[DFT (PBE)] Ni7Ga8 [R3]: magnetic moment per atom = 0.00 μ_B/atom
[r2SCAN meta-GGA] La₅Ni₈Cu₄ [#119]: theoretical density = 8.11 g cm⁻³, signed distance to the hull of all other phases (positive above) = 105 meV atom⁻¹, cohesive energy per atom = 4.40 eV atom⁻¹, electronic density of states at the Fermi level N(E_F) = 0.37 per eV per atom
[r2SCAN meta-GGA] TaNiPt [Pbcm]: calculated band gap = 0.00 eV
[r2SCAN+rVV10] anti-CdCl2-type dicesium oxide [#166]: theoretical density = 4.89 g cm⁻³, signed distance to the hull of all other phases (positive above) = -151 meV atom⁻¹, cohesive energy per atom = 2.66 eV atom⁻¹; vs lab value: density = 4.71 g/cm³ (anti-CdCl2 type, powder, calculated from measured lattice constants, X-ray density), cohesive energy = 2.47 eV per atom (atomization enthalpy at 298 K, from measured heats, thermochemical cycle)
[r2SCAN+rVV10] TlAgSe [#129]: volume per atom = 25.0 Å3/atom; vs lab value: TlAgSe (Pnma): volume = 25.11 Å³/atom (diffraction)
[r2SCAN+rVV10] elpasolite K₂LiScF₆ [#225]: theoretical density = 3.10 g cm⁻³, signed distance to the hull of all other phases (positive above) = -24 meV atom⁻¹, cohesive energy per atom = 4.95 eV atom⁻¹
[r2SCAN+rVV10] K₃CoO₄ [#121]: theoretical density = 2.86 g cm⁻³, signed distance to the hull of all other phases (positive above) = 76 meV atom⁻¹, cohesive energy per atom = 3.78 eV atom⁻¹
[r2SCAN+rVV10] Rb₂TaBr₄F₂ [#12]: theoretical density = 4.57 g cm⁻³, signed distance to the hull of all other phases (positive above) = 16 meV atom⁻¹, cohesive energy per atom = 4.11 eV atom⁻¹
[PBEsol+U+V] LiVF₃ [#148], element: V: average U value from linear response theory = 5.73 eV, average metal–ligand intersite Hubbard V from linear response = 1.11 eV, d-orbital contribution to the valence band maximum from PBEsol+U+V = 85 %
[DFT (PBE)] LiB6 [Pm-3m]: rigidity modulus = 67 GPa, Young's modulus E = 172 GPa
[r2SCAN+D3] BaAl₂Si₂ [#62]: ΔE_f = -0.37 eV atom⁻¹
[r2SCAN meta-GGA] ZrCuP [#62]: magnetic moment per atom = 0.00 μ_B/atom